When Au2InGa2 [P63/mmc] (+2% uniaxial strain parallel to [0001]) is calculated with CHGNet 0.3.0 (machine-learned potential), the elastic strain energy is 0.378 meV atom⁻¹ and the uniaxial tensile stress (negative in compression) is 0.211 GPa.
We ran HSE06+D3 on CF5NS2 [P-1] (under 1.5 GPa) and found that its lattice constant a is 4.687 Å, its lattice parameter b is 7.055 Å, its unit cell dimension c is 7.566 Å, its crystallographic density Dx is 2.473 g/cm3, its avg. NN distance rNN is 1.490 Å and its minimum distance from F to its nearest neighbors is 1.569 Å. As measured, CF5NS2 (P-1) has a = 4.851, b = 7.407, c = 7.946 Å (single crystal, low-temperature single-crystal X-ray diffraction, on the paper's own axes).
We ran SevenNet-0 (machine-learned potential) on FeCo2Ni [I-4m2] (remark: without LO-TO splitting) and found that its maximum zone-center phonon frequency (no LO-TO splitting) is 231 cm^-1.
We ran SevenNet-0 (machine-learned potential) on Co2Ga3 [P-3m1] (+2% uniaxial strain parallel to [0001]) and found that its elastic strain energy is 3.120 meV atom⁻¹ and its uniaxial tensile stress (negative in compression) is 3.600 GPa.
When ZrPtSSe3 [Pm] is calculated with LAK, the mh* (harmonic average over directions) is 0.627 m0.
When BaInVF6 [P312] is calculated with DFT (PBEsol), the volume per atom is 19.0 A^3/atom.
When In3AlNAs3 [R3m] is calculated with DFT-LDA, the calculated energy gap is 0.00 eV.
We ran rev-vdW-DF2 on W2GeSn3 [Cm] and found that its average DOS within approximately ±0.2 eV of the Fermi level is 0.300 states/eV per atom.
We ran DFT (r2SCAN) on D019 Mn3Sn and found that its volume per atom is 16.5 A^3/atom. In the lab, it shows a volume of 15.77 Å³/atom (diffraction).
When MnFeCo2Pd6 [P21/m] is calculated with HISS, the magnetic moment is 1.40 μB per atom.
When Ta4Mo3 [I4/mmm] (+1% uniaxial strain parallel to [100]) is calculated with DFT (r2SCAN), the R(589 nm) is 53.94 %, the index of refraction at 589 nm is 3.417, the optical constant k at λ = 589 nm is 3.188, the index of refraction at 193 nm is 1.181 and the optical constant k at λ = 193 nm is 3.309.
When Ta2W9Mo [P-3m1] (+1.6% biaxial strain parallel to (11-20)) is calculated with DFT (r2SCAN), the lattice constant a is 4.542 Å, the unit cell dimension c is 11.26 Å, the crystallographic density Dx is 17.71 g/cm3, the avg. NN distance rNN is 2.744 Å, the minimum distance from Mo to its nearest neighbors is 2.739 Å and the longest Mo bond length in the first coordination shell is 2.796 Å.